First-principles data

Experimentally, unstrained AgCl (Fm-3m) has a band gap of 3.2 eV (indirect). PBE0@PBE gives rock-salt AgCl [Fm-3m] ((110) in-plane biaxial strain of +3%) a computed band gap of 2.88 eV. GGA-PBEsol gives TaVO4 [P-421m] (magnetic moments reversed on every other (100) plane) (remark: doubtful) a density of states within about 0.4 eV of the Fermi level of 0.524 states/eV per atom. r²SCAN gives Ca2TiZrO6 [P4/mmm] a volume of 12.7 Å³/atom. When unstrained BAs (cubic (zinc blende), F-43m) is measured, the band gap is 1.82 eV (single crystal, 300 K, UV-visible absorption). GGA-PBEsol gives cubic BAs [F-43m] (+2.25% shear strain between [110] and [001]) a computed band gap of 0.96 eV. LDA gives IrPdGeSi [Pm] an energy of formation of -0.58 eV/atom. rev-vdW-DF2 predicts that PtTe2 [P-3m1] has an elastic constant C13 of 37.97 GPa, an elastic constant C33 of 60.16 GPa, an elastic constant C44 of 33.67 GPa and a Poisson's ratio (Hill average) of 0.262. Measurements on unstrained AgBr (Fm-3m) find a hole mass of 1.1 m_e. AM05 gives rock-salt AgBr [Fm-3m] (+1% biaxial strain in the (111) plane, other dimensions held) (remark: doubtful) a hole mass (harmonic mean over directions) of 0.551 m_e. GGA-PBEsol gives a two-dimensional structure of Ge2SbScSe5 (remark: doubtful) an electron affinity of 4.15 eV.